DFT results

* Zn2Pb2GeO8 in C2/m, on the lattice of Zn2Sn2GeO8: LDA (remark: doubtful) harmonic mean of the directional hole effective masses 2.532 m_0
* tetragonal FeSbO₄ (ferric antimonate) in I4₁md, -1.2% biaxial strain parallel to (001): r²SCAN E_strain 3.442 meV per atom, direction-averaged in-plane stress σ_ip (positive for tension) -4.238 GPa
* zinc-blende HgSe in F-43m: PET-MAD-S 1.6 (machine-learned potential) formation energy -0.26 eV atom⁻¹ [measured: formation enthalpy = -58.6 kJ/mol, or -0.304 eV/atom (sphalerite)]
* tetragonal Ca₄SnTe₅ in I4/mmm, at 4.5 GPa: r²SCAN (V − V_0)/V_0 -8.705 %
* monoclinic Ba₂In₂O₅ (barium indium oxide) in C2/m: LDA theoretical minimum vertical band gap 1.624 eV [measured: Ba2In2O5 (Ima2): optical gap = 2.94 eV (at an unstated temperature, by diffuse reflectance spectroscopy, on a polycrystal)]
* α-selenious anhydride: MGGAC optical transition energy (median) 7.814 eV
* orthorhombic MnNi₅Ga₆ in Immm: GGA-PBEsol (remark: not the ground state) a-axis length 4.000 Å, unit cell dimension b 5.934 Å, lattice parameter c 12.11 Å, mass per unit volume 8.859 g/cm3, avg. NN distance r_NN 2.467 Å, shortest Ga–neighbor distance in the first coordination shell 2.455 Å
* tetragonal LiCo₂SbSe₄ in I-42m, -1.5% equibiaxial strain in (001), other strain components zero: r²SCAN theoretical band gap E_g 0.00 eV
* lacunar spinel Nb₄GaS₈: LAK density of states N(E) averaged over approximately E_F ± 0.4 eV 0.506 states/eV per atom
* tetragonal Pt₈Pb in I4/mmm: SG4 density of states N(E) averaged over approximately E_F ± 0.2 eV 1.078 states/eV per atom
* InZnVF6 in P312, spins alternating (10-11) planes: HSE largest local spin magnetic moment μ_spin 1.876 μB
* Be2Zn3Se5 in R3m: MN12-SX theoretical band gap E_g 2.98 eV